VCrGe2O8 (Imm2); PBEsol; energy relative to the composition-weighted average of CrGeO₄ and VGeO₄ in their I41md forms -5.968 meV/atom; Poisson's ratio (Voigt–Reuss–Hill average) 0.281; polycrystalline longitudinal sound velocity 8.603 km s⁻¹; isotropic aggregate V_S 4.749 km s⁻¹; Debye characteristic temperature from elastic data 744.2 K
TlAuI6 (C2/m), (100) surface, 14.7 Å film; optB88-vdW; calculated lowest direct bandgap 0.726 eV
Ga₂AuMgBa(100) slab (Imm2), 8.9 Å thick film; PBEsol; D(E) averaged from about 0.2 eV below to about 0.2 eV above E_F 0.729 states/eV per atom
tetragonal TiPbO₃; PET-MAD-S 1.6+D3(BJ) (machine-learned potential); Voigt–Reuss–Hill shear modulus 49.17 GPa; VRH Young's modulus 123.0 GPa; second-order elastic constant C11 238.5 GPa; second-order elastic constant C12 104.3 GPa; second-order elastic constant C13 69.95 GPa; second-order elastic constant C33 54.31 GPa [experimental value: Young's modulus 81 GPa (298 K), C11 237 GPa (tetragonal), C12 101 GPa (Brillouin scattering), C13 99 GPa (single crystal, Brillouin scattering), C33 60 GPa (single crystal, Brillouin scattering)]
CdBaOSe (P6₃mc), neutral oxygen monovacancy, 32-atom supercell, elemental reference states; HSE06; E_f 3.78 eV
Sc₃Se₂S(001) slab (Immm), 11.4 Å thick film; PBEsol; γ_surf 0.78 J m⁻²
HfNb2Mo3N6 (P312), W substituting for Nb (site 2 of 2), 1 in 6; MS1 (remark: doubtful: it includes the strain energy of another functional's geometry); substitution energy 1.86 eV
Ga₅Ag₂Mg (Pbam); PBEsol; D(E) averaged from about 0.4 eV below to about 0.4 eV above E_F 0.334 states/eV per atom